| formula | symmetry | case | method | result | experiment |
|---|---|---|---|---|---|
| (100)-oriented tetragonal LiPSiZr surface | #129 | film 5.3 angstroms in thickness | DFT (LDA) | work function 4.32 eV | - |
| M'-yttrium orthotantalate | - | neutral Y vacancy, supercell size: 24 atoms, reference: pure elements | MACE-MPA-0 (machine-learned potential) | formation energy 12.57 eV | - |
| (11-20)-oriented rhombohedral S2TlY surface | #166 | film 5.9 angstroms in thickness | DFT-r2SCAN | ionization potential 4.40 eV | - |
| gray arsenic | - | neutral As vacancy, supercell size: 32 atoms | WC | density of states within about 0.4 eV of the Fermi level 0.265 states/eV per atom | - |
| Hf6O | P-31c | P substituting for O, 1 in 6 | r2SCAN+rVV10 | density of states within about 0.4 eV of the Fermi level 0.524 states/eV per atom | - |
| (100)-oriented tetragonal Cd3SeTe2 surface | #119 | film 6.7 angstroms in thickness | PBE+D3(BJ) | computed smallest direct gap 1.381 eV | - |
| AlPO4 | P21 | (001) surface, 13.5 Å film | DFT-PBE | ionization potential 7.83 eV | - |
| monoclinic CGe2Si5 | #6 | - | PET-MAD-S 1.6 (machine-learned potential) | volume 17.9 Å³/atom | - |
| orthorhombic Ge2NiPt | #31 | - | DFT-r2SCAN | density of states within about 0.2 eV of the Fermi level 0.292 states/eV per atom | - |
| NiGe (nickel monogermanide) | - | (010) surface slab, t ≈ 10 Å, outermost Ni atoms replaced with Pt | DFT-PBE | computed band gap 0.00 eV | - |
| trigonal GeMg4O8Si | #156 | neutral Si self-interstitial, supercell size: 28 atoms | DFT-PBEsol | computed widest gap near the Fermi level 1.979 eV; computed gap between filled and empty levels 1.026 eV | - |
| (11-20)-oriented hexagonal MgO2Zn surface | #187 | film 5.2 angstroms in thickness | HSE06@PBE | computed band gap 2.98 eV | MgO2Zn (alloy, P63mc): band gap = 4.5 eV (film) |